DFT results

cristobalite-type boron arsenate (I$\bar{4}$, tetragonal), (110)-plane biaxial strain: -1.2% by PET-MAD-S 1.6 (machine-learned potential) => mean atomic volume 11 A^3/atom; vs experiment: unstrained BAsO4 (I-4): volume 11.26 Å³/atom (diffraction)